Simulation summary

Mg14SnSb (magnesium tin antimonide) in Amm2, orthorhombic, (001) plane strained biaxially by +2.4%, remaining dimensions unchanged; AM05; computed band gap: 0.00 eV
SiO2 in P6222; PBE; computed band gap: 5.52 eV [experimental value: SiO2 (quartz, P3121): band gap = 9.0 eV (approximate)]
Li7NbO6 in R3; PBEsol; computed band gap: 3.81 eV
Bi5Sb3 (bismuth antimonide) in R3m, rhombohedral; PBE+rVV10L; computed band gap: 0.00 eV
BaSrTi2O6 (barium strontium titanium oxide) in P4/mmm, tetragonal, biaxially strained by +2.4% in the (100) plane; PBE0; computed band gap: 3.88 eV [experimental value: Ba0.5Sr0.5TiO3 (alloy, Pm-3m): optical gap = 3.96 eV (film)]
Ti4IrNi3 in P4/mmm; SCAN; computed band gap: 0.00 eV
HgGeSeTe in P4/mmm, tetragonal, cell parameters taken from HgSnSeTe; LDA; computed band gap: 0.00 eV
NbSSe, ultrathin sheet, -1.5% in-plane uniaxial strain perpendicular to the shortest lattice vector; GFN1-xTB (tight binding); computed band gap: 0.00 eV
intermetallic Ru7Pt3 in Amm2, orthorhombic, [001] axis strained uniaxially by -2.4%; PBEsol; computed band gap: 0.00 eV
Mn3SnC in Pm-3m, -1% biaxial strain in the (001) plane; LAK; computed band gap: 0.00 eV [experimental value: unstrained Mn3SnC (Pm-3m): band gap = 0 eV (a metal, no gap)]
ZrSe2 in P21/c; LDA (remark: doubtful: the gap is so narrow that the bands may be crossed or inverted); computed band gap: 0.09 eV [experimental value: ZrSe2 (P-3m1): band gap = 1.12 eV (single crystal, optical absorption)]
SnGeSi4N8 in Pm; GFN1-xTB (tight binding); computed band gap: 1.67 eV
Mn2SeSO8 in Amm2, spins alternating (100) planes; PBEsol; computed band gap: 0.83 eV
InGaS2 (indium gallium sulfide) in R3m, rhombohedral; GW (G₀W₀@PBE); computed band gap: 1.87 eV
intermetallic LuPrSn6 in P4/mmm, tetragonal; PBE; computed band gap: 0.00 eV
gray selenium (Se), biaxially strained by -0.8% in the (0001) plane; PBE+D3(BJ); computed band gap: 0.38 eV [experimental value: unstrained Se (grey (trigonal), P3121): band gap = 1.8 eV]
MgCdZnO3 (magnesium cadmium zinc oxide) in P3m1, trigonal, (0001) plane strained biaxially by +1%, remaining dimensions unchanged; HSE06; computed band gap: 1.35 eV
Mg2Ni2Sn in P4/mbm; PBEsol; computed band gap: 0.00 eV
La2AgCuSi2 (lanthanum silver copper silicide) in P-6m2, hexagonal, [0001] axis strained uniaxially by +1.6%; LDA; computed band gap: 0.00 eV
ferroelectric CsH2PO4; HSE06@PBE; computed band gap: 6.86 eV
Au6SnSb (gold tin antimonide) in Pmm2, orthorhombic, cell parameters taken from Cu6SnSb; PBE; computed band gap: 0.00 eV
BaPbTi2O6 in P4mm; PBEsol; computed band gap: 1.76 eV
Y2ScInN4 in R3m, -4.5% biaxial strain in the (0001) plane; LDA; computed band gap: 0.30 eV
AgInS2 in I-42d, on the lattice of AgInSe2; PBEsol (remark: doubtful: the gap is so narrow that the bands may be crossed or inverted); computed band gap: 0.14 eV [experimental value: unstrained AgInS2 (phase not stated): band gap = 1.9 eV (300 K, thermal gap)]
GaAl6P7 in R3m, +3% uniaxial strain along [1-100]; PBE+D3(BJ); computed band gap: 1.38 eV
Sr2FeVO6 (strontium iron vanadium oxide) in P4/mmm, tetragonal, pressurized to 16 GPa; PBE+U; computed band gap: 0.00 eV
CuPt-type InAlP2, pressurized to 0.5 GPa; PBEsol; computed band gap: 1.26 eV [experimental value: In0.5Al0.5P (zincblende random alloy, F-43m): smallest direct gap = 2.6 eV (film, low-temperature optical absorption)]
HfZrO4 in P-4m2; GW (G₀W₀@PBE); computed band gap: 5.85 eV
RuNb2WC4 (ruthenium niobium tungsten carbide) in Pmm2, orthorhombic; PW91; computed band gap: 0.00 eV
LiCaGaAs2 (lithium calcium gallium arsenide) in P3m1, trigonal, biaxially strained by -1.2% in the (0001) plane; r2SCAN0; computed band gap: 1.29 eV
Sn2Ge2Se3Te in Pm, monoclinic; HSE06@PBE; computed band gap: 0.65 eV
Bi2TeI in R-3m, -2.4% biaxial strain in the (0001) plane; HSE06+D3(BJ) (remark: doubtful: the step to a band edge, which was taken from another method's bands, may not hold here); computed band gap: 0.30 eV